DFT results

r2SCAN+rVV10 run on Ru3Pt [#44], lattice parameters set to Ru3Ni values finished: theoretical band gap = 0.00 eV
DFT-HSE06 run on epsilon-bismuth sesquioxide, uniaxial strain ε = -1% along [100] finished: theoretical band gap = 3.31 eV; vs measured: unstrained Bi2O3 (α): band gap = 2.85 eV (indirect)
optB88-vdW run on MoW3Te8 [Pm] finished: theoretical band gap = 0.00 eV
GFN1-xTB (tight binding) run on platinous sulfide (PtS) [#84], +2% biaxial strain parallel to (100), zero out-of-plane strain finished: theoretical band gap = 0.27 eV; vs measured: PtS (tetragonal, B17, P42/mmc): band gap = 0.64 eV (polycrystal, thermal gap, p-type)
DFT-HSE06 run on Sc2AlGaN4 [#6] finished: theoretical band gap = 3.84 eV
DFT-HSE06 run on tetragonal SrCuO2, -2.4% equibiaxial strain in (100) finished: theoretical band gap = 0.00 eV; vs measured: unstrained SrCuO2 (phase not stated): optical gap = 1.8 eV (charge-transfer gap)
mBEEF run on V2PdCu [#123], +3% shear deformation between [001] and [110] finished: theoretical band gap = 0.00 eV
DFT-HSE06 run on In6N4PAs [#156], at 4 GPa finished: theoretical band gap = 0.00 eV
DFT-HSE06 run on Sr3SiO [Pnma], -2.4% biaxial strain in the (001) plane finished: theoretical band gap = 0.74 eV; vs measured: Sr3SiO (Pnma): optical gap = 0.84 eV (from a Tauc plot for a direct gap, at room temperature, by diffuse reflectance, on a pressed powder)
vdW-DF3-opt1 run on TiIrCuIn [#216] finished: theoretical band gap = 0.00 eV
MVS run on Cr8Ir [#139], +3% [001] uniaxial strain, lateral dimensions fixed finished: theoretical band gap = 0.00 eV
r2SCAN+D4 run on KCuS [Cmcm] finished: theoretical band gap = 0.86 eV
DFT-r2SCAN run on Mg2LuTaO6 [#146] finished: theoretical band gap = 4.91 eV
DFT-r2SCAN run on Ta2CrFeRu2 [#12], +4.5% [100] uniaxial strain, lateral dimensions fixed finished: theoretical band gap = 0.00 eV
AM05 run on Sc2SbPO6 [#160] finished: theoretical band gap = 3.16 eV
sX-LDA run on CdZn2HgS4 [#82], lattice parameters set to CdZn2HgSe4 values finished: theoretical band gap = 1.33 eV
DFT (LDA) run on coloradoite (mercury(II) telluride), -3% equibiaxial strain in (110) finished: theoretical band gap = 0.00 eV; vs measured: unstrained HgTe (F-43m): band gap = 0.0 eV (300 K)
HSEsol run on CuGe2 [#12] finished: theoretical band gap = 0.00 eV
DFT-HSE06 run on K4Au2PBi [#38] finished: theoretical band gap = 1.53 eV
DFT-HSE06 run on SnPb4S2Te3 [#107] finished: theoretical band gap = 0.28 eV
vdW-DF-cx run on Cu4SnO5 [#87] finished: theoretical band gap = 0.00 eV
DFT-r2SCAN run on GeInGaTe4, isolated sheet finished: theoretical band gap = 0.00 eV
HISS run on RuCo2Ni2Si10 [#160], -1.2% equibiaxial strain in (0001) finished: theoretical band gap = 0.00 eV
DD-r2SCANH run on MgZnSSe [#6], -0.8% equibiaxial strain in (001) finished: theoretical band gap = 3.73 eV
vdW-DF-cx run on Ga2B2P3Sb [#160], +1.5% equibiaxial strain in (0001) finished: theoretical band gap = 0.45 eV
DFT-HSE06 run on Nb2Co2SiGe [#115], uniaxial strain ε = -2.4% along [001] finished: theoretical band gap = 1.54 eV
PBE0 run on lanthanum stannate (La2Sn2O7) [#227] finished: theoretical band gap = 5.16 eV; vs measured: optical gap = 3.93 eV (cubic, hydrothermal powder, 13 nm crystallites, from absorption edge, UV-vis diffuse reflectance)
HSEsol run on Mg2ZnHgSSe3 [Pm], at 4 GPa finished: theoretical band gap = 1.92 eV
DFT-HSE06 run on Au2GaGe2 [#36], lattice parameters set to Au2GaSn2 values finished: theoretical band gap = 0.00 eV
DFT-r2SCAN run on HgZnSSe [#160] finished: theoretical band gap = 0.65 eV
HSEsol run on ZrRhAl5 [#123] finished: theoretical band gap = 0.00 eV
DFT-HSE06 run on Zn3STe2 [#156], uniaxial strain ε = -0.5% along [1-100] finished: theoretical band gap = 1.19 eV